First-principles data

According to SCAN, CuAu-ordered InGaSb2 has a V/N of 31.6 A^3/atom.
According to PBE, CoNiSi2 (space group #31) (+2% biaxial strain in the (100) plane, other dimensions held) (remark: doubtful) has a strain energy Es of 11.42 meV per atom.
At the PBE level, HfTiSiGe (space group Pm) (remark: doubtful: it includes the strain energy of another functional's geometry) shows a formation energy of -0.65 eV/atom.
At the PBE level, ZrMoTi2O8 (space group C222) shows a density of electronic states g(E) within roughly 0.4 eV on either side of the Fermi level of 0.366 states/eV per atom and a DOS spin polarization near EF of 73.46 %.
According to rev-vdW-DF2, WMo3Se4Te4 (space group #187) (+1% biaxial strain in the (0001) plane) has a lattice parameter a of 3.453 Å, a c of 26.95 Å, a density ρ of 7.747 g/cm3, a nearest-neighbor distance averaged over all atoms of 2.633 Å, a shortest Se–neighbor distance in the first coordination shell of 2.564 Å and a maximum distance from Se to its first-shell neighbors of 2.573 Å.
According to PBEsol, HfTi8 (space group Amm2) (+1% biaxial strain in the (001) plane) has a density of electronic states g(E) within roughly 0.2 eV on either side of the Fermi level of 0.966 states/eV per atom, a strain energy Es of 1.898 meV per atom and a mean in-plane stress σ∥ (positive = tensile) of 2.286 GPa.
When AgCrSe2 (R3m) is measured, the band gap is 0.5 eV (ordered layered phase, single crystal, optical conductivity from reflectivity). According to PBE0, AgCrSe2 (space group #160) has a calculated E_gap of 1.56 eV.
According to LAK, YAg2P2 (space group #139) has a calculated E_gap of 0.00 eV.
At the r2SCAN level, MoNiCu (space group P3m1) shows a calculated E_gap of 0.00 eV.
Experimentally, MnWO4 (P2/c) has a = 4.83, b = 5.76, c = 4.994 Å (X-ray diffraction, on the paper's own axes). Experimentally, MnWO4 (wolframite, P2/c) has a density of 7.228 g/cm³ (298 K, X-ray diffraction). At the PBEsol level, hübnerite (MnWO4) (spins ferromagnetic) shows a lattice parameter a of 4.733 Å, a lattice parameter b of 5.712 Å, a c of 4.983 Å, a density ρ of 7.465 g/cm3, a nearest-neighbor distance averaged over all atoms of 1.897 Å and a lattice parameter β (conventional cell) of 91.16 degrees.
At the PBE level, PbCdTe2 (space group #166) (-0.75% biaxial strain in the (0001) plane) (remark: doubtful) shows a density of electronic states g(E) within roughly 0.2 eV on either side of the Fermi level of 0.116 states/eV per atom.
According to PBEsol, W3MoO12 (space group P4/mmm) (remark: doubtful: the gap is so narrow that the bands may be inverted) has a hole effective mass (harmonic mean over directions) of 1.719 m₀.
According to r2SCAN, Na9Si4 (space group Cmcm) has a V/N of 23.5 A^3/atom.
At the r2SCAN+D3(BJ) level, Al4N3P (space group #187) (remark: doubtful) shows a formation energy of -0.26 eV/atom.
Experimentally, CaCO3 (R-3c) has a density of 2.72 g/cm³ (calcite, specific gravity) and a = 4.99, c = 17.062 Å (calcite, powder, precipitated at 80 C, no additive, XRD). According to r2SCAN, calcite CaCO3 has a density ρ of 2.693 g/cm3, a nearest-neighbor distance averaged over all atoms of 1.506 Å, a lattice parameter a of 5.021 Å, a c of 16.96 Å and a shortest distance between calcium and a neighbouring atom of 2.363 Å.
According to PBEsol, In3GaSe4 (space group Cmmm) has a formation energy of -0.42 eV/atom.
According to SevenNet-0 (machine-learned potential), FeCoPd2 (space group #47) has a formation energy of 0.03 eV/atom.
At the LDA level, Sb4S3Te3 (space group #12) shows a formation energy of -0.20 eV/atom.
At the r2SCAN level, Zn8S3Se5 (space group #160) shows a calculated E_gap of 1.94 eV.
Measurements on MgO (Fm-3m) find a volume of 9.34 Å³/atom (300 K, diffraction). According to PET-OMAD-S+D3(BJ) (machine-learned potential), rock-salt MgO has a V/N of 9.1 A^3/atom.
According to r2SCAN, Pb5C3Ge2 (space group #156) has a lattice parameter a of 3.771 Å, a c of 19.44 Å, a density ρ of 8.443 g/cm3, a nearest-neighbor distance averaged over all atoms of 2.445 Å, a shortest Pb–neighbor distance in the first coordination shell of 2.281 Å and a maximum distance from Pb to its first-shell neighbors of 3.771 Å.
According to PBE+D3(BJ), NbMoReWS8 (space group #25) (-1% biaxial strain in the (010) plane) has a calculated E_gap of 0.00 eV.
At the PET-MAD-S 1.6 (machine-learned potential) level, CaMgS2 (space group Imma) shows a transverse sound velocity vt of the polycrystalline aggregate of 4.155 km s⁻¹ and a Debye temperature (elastic) of 501.3 K.
According to SevenNet-0 (machine-learned potential), HfSiC2 (space group #8) has a V/N of 12.4 A^3/atom.
At the PBE level, Ge5C3 (space group #215) (+2% uniaxial strain along [001]) (remark: without LO-TO splitting) shows a highest Γ-point phonon frequency of 588 cm^-1.
At the PBEsol level, ScAlGa2N4 (space group Pm) (+3.6% shear strain between [001] and [100]) shows a strain energy Es of 3.735 meV per atom and a shear stress of 2.798 GPa.
According to r2SCAN, CdSnSiGeO7 (space group P1) has an effective mass of electrons of 0.32 m₀.
According to LAK, Mg7Sn (space group #187) has a density of electronic states g(E) within roughly 0.2 eV on either side of the Fermi level of 0.435 states/eV per atom.
At the r2SCAN level, Sc2LuAlO6 (space group #187) shows a hole effective mass (harmonic mean over directions) of 1.308 m₀.
At the r2SCAN level, sulvanite-type Cu3TaSe4 shows a hole effective mass (harmonic mean over directions) of 0.649 m₀.
At the rigid-ion Morse (force field) level, MgTiGeO5 (space group Amm2) (+1.2% biaxial strain in the (010) plane) shows a strain energy Es of 2.122 meV per atom and a mean in-plane stress σ∥ (positive = tensile) of 2.494 GPa.
According to MACE-MPA-0+D3(BJ) (machine-learned potential), ScPb2NbO6 (space group #123) has a formation energy of -2.42 eV/atom.